DFT results

rhombohedral MgSnTe2 (R-3m), at p = 1 GPa
functional: PET-OMAD-S (machine-learned potential)
volume per atom: 27.8 A^3/atom

monoclinic Ge2Bi2Te3Se3 (Cm)
functional: HSE06+D3(BJ)
remark: doubtful: it includes the strain energy of another functional's geometry
E_mix (ref. GeBiTe3 and GeBiSe3, both P-31m): 9.788 meV atom⁻¹

CTe2 (Ibam)
functional: MGGAC
theoretical minimum vertical band gap: 0.629 eV

rhombohedral Pd3WSe5 (R3)
functional: DFT (r2SCAN)
D(E) averaged from about 0.2 eV below to about 0.2 eV above E_F: 0.478 states/eV per atom
elastic tensor component C11: 127.3 GPa
elastic tensor component C12: 74.78 GPa
elastic tensor component C13: 58.43 GPa
elastic tensor component C33: 108.0 GPa
elastic tensor component C44: -7.03 GPa

ReFeNi (P3m1)
functional: DFT (r2SCAN)
remark: not the ground state
D(E) averaged from about 0.2 eV below to about 0.2 eV above E_F: 0.911 states/eV per atom
average v_F: 3.568 10⁵ m/s
degree of spin polarisation around E_F: -27.80 %
largest local spin magnetic moment μ_spin: 3.021 μB

orthorhombic Al4P3Sb (Amm2)
functional: DFT-LDA
volume per atom: 21.9 A^3/atom

tetradymite-type Bi2Te2Se
functional: r2SCAN+D3(BJ)
lattice parameter a: 4.302 Å
c lattice constant: 30.83 Å
crystal density: 7.581 g cm⁻³
average distance from each atom to its closest neighbor: 3.051 Å
shortest Te–neighbor distance in the first coordination shell: 3.040 Å
longest Te–neighbour distance in the first coordination sphere: 3.040 Å
lab value: a = 4.281, c = 29.922 Å (powder X-ray diffraction), density = 8.08 g/cm³ (kawazulite, calculated from X-ray cell)

monoclinic Na3RbAg2Bi2 (Pm)
functional: hybrid DFT (HSE06)
theoretical E_gap: 0.70 eV

trigonal CdHgZn2Te4 (P3m1)
functional: DFT (r2SCAN)
volume per atom: 31.9 A^3/atom

tetragonal ScZrNi2 (P4/mmm)
functional: OFR2
E_form: -0.42 eV per atom

Ni3Si (Fm-3m)
functional: DFT (PBEsol)
D(E) averaged from about 0.2 eV below to about 0.2 eV above E_F: 0.662 states/eV per atom
average v_F: 4.533 10⁵ m/s

monoclinic Tl5Br3I2 (C2/m)
functional: DFT (r2SCAN)
remark: doubtful
hole conductivity effective mass (directional harmonic mean): 0.504 m₀